Experiment gives CO2 (Pa-3) a bulk modulus of 8 GPa (from measured speeds of sound). When CO2 (P42/mnm) is calculated with rVV10, the incompressibility is 10 GPa.